[PBEsol] LuAl2GaO6 (R3): average volume per atom = 9.9 A^3/atom
[PET-MAD-S 1.6 (machine-learned potential)] Ge5Si9 (R3m): incompressibility = 81 GPa
[GFN1-xTB (tight binding)] NaCl-type AgCl, under biaxial strain of +1% in the (001) plane: me* = 0.76 m0; vs experiment: unstrained AgCl (Fm-3m): electron mass 0.43 m_e
[SevenNet-l3i5 (machine-learned potential)] K2TaBiO6 (Amm2): lowest q = 0 optical phonon frequency ν_opt (minus sign if imaginary) = 76.84 cm⁻¹
[PBEsol] V2Nb2CN3 (Imm2), uniaxial strain ∥ [001]: +1.5%: average volume per atom = 9.8 A^3/atom
[PBE] Pb2HfSnO6 (lead hafnium tin oxide) (P4/mmm) (remark: doubtful: it includes the strain energy of another functional's geometry): formation energy per atom = -1.91 eV per atom
[revTPSS] HfVO4 (hafnium vanadium oxide) (Pc): magnetic moment = 0.17 Bohr magnetons per atom
[MACE-MPA-0+D3(BJ) (machine-learned potential)] rutile SnO2 (remark: without LO-TO splitting): maximum zone-center phonon frequency (no LO-TO splitting) = 727 cm⁻¹; vs experiment: highest zone-centre phonon 773 cm⁻¹ (rutile (cassiterite), Raman)
[r2SCAN] CaKCO3F (P-6m2), under biaxial strain of +1% in the (0001) plane: relative change in the (0001) interplanar spacing = -0.452 %
[PBE] Ti2MoIrSi4 (titanium molybdenum iridium silicide) (Pm), under biaxial strain of -4.5% in the (001) plane: largest Mo–ligand distance in the first coordination shell = 2.674 angstrom, relative change in the (001) interplanar spacing = 6.946 %
[PBE] V3InO6 (R3): magnetic moment = 0.20 Bohr magnetons per atom
[GFN1-xTB (tight binding)] Ge2Si3 (Cm), at 1 GPa (remark: doubtful): me* = 0.32 m0
[TPSS] rock-salt LiBr (Fm-3m): calculated band-gap energy = 5.32 eV; vs experiment: band gap 7.6 eV (NaCl structure)
[PBEsol] MnZnO2 (I41/amd): formation energy per atom = -1.53 eV per atom
[PBEsol] TaVMoO8 (tantalum vanadium molybdenum oxide) (Cm), under biaxial strain of -1.5% in the (010) plane: average volume per atom = 13.0 A^3/atom
[PBE] GeO2 (P41212), at 6 GPa: average volume per atom = 12.3 A^3/atom; vs experiment: GeO2 (P42/mnm) at ambient pressure: volume 9.26 Å³/atom (diffraction)
[HSE06@PBE] HfSSe, nanosheet, +2.4% in-plane biaxial strain (remark: doubtful): ionization potential = 6.45 eV
[PBEsol] PbTi2SnS6 (lead titanium tin sulfide) (P4/mmm): average volume per atom = 20.7 A^3/atom
[PBEsol] WC-type NbN (P-6m2), +2.4% shear deformation between [1-100] and [11-20]: ⟨dNN⟩ = 2.206 angstrom, shortest center-to-vertex distance in the N coordination polyhedron = 2.206 angstrom, largest N–ligand distance in the first coordination shell = 2.225 angstrom
[PET-OMAD-S+D3(BJ) (machine-learned potential)] PtHfS2Se2 (Pm), +4.5% shear deformation between [010] and [100] (remark: without LO-TO splitting): maximum zone-center phonon frequency (no LO-TO splitting) = 338 cm⁻¹
[PBEsol] In2Ga intermetallic (Cmmm): average volume per atom = 23.0 A^3/atom
[PBEsol] cubic double perovskite NbYBa2O6 (remark: doubtful): lowest q = 0 optical phonon frequency ν_opt (minus sign if imaginary) = -84.53 cm⁻¹
[PBE+U] NiSeO3 (Pnma): formation energy per atom = -1.27 eV per atom; vs experiment: NiSeO3 (phase not stated): formation enthalpy -135.6 kcal/mol (298 K)
[PBEsol] HfSiC2 (P3m1): average volume per atom = 13.0 A^3/atom
[rev-vdW-DF2] WMoP2Br2 (P-6m2): formation energy per atom = -0.05 eV per atom
[optB88-vdW] MoSSe (P-6m2), at 1 GPa: average volume per atom = 19.3 A^3/atom
[PBEsol] PbGe2C3 (P3m1), on the lattice of PbSi2C3 (remark: doubtful; without LO-TO splitting): maximum zone-center phonon frequency (no LO-TO splitting) = 835 cm⁻¹
[PBE] ordered Sn0.5Ge0.5O, nanosheet: ⟨dNN⟩ = 2.001 angstrom, thickness between the outermost atoms = 2.285 angstrom, length of lattice vector a = 3.181 angstrom, unit cell dimension b = 4.898 angstrom, average first-shell bond length around the O site = 2.254 angstrom
[PET-OMat-S (machine-learned potential)] ZrNbSi2O8 (I-4m2), +3.6% axial strain along [001] at fixed cross-section: strain energy per atom = 19.08 meV/atom, uniaxial stress (tension positive) = 14.53 GPa
[PBEsol] LaYTi2O6 (lanthanum yttrium titanium oxide) (P4/mmm): formation energy per atom = -3.22 eV per atom
[PBE] ordered Hf0.5Ti0.5O2 (Pnc2), under biaxial strain of -2.4% in the (001) plane: me* = 2.09 m0
[PBE] Ti3Ag intermetallic (Pm-3m), (001) in-plane biaxial strain of +2%, no out-of-plane cell relaxation (remark: doubtful): magnetic moment = 0.28 Bohr magnetons per atom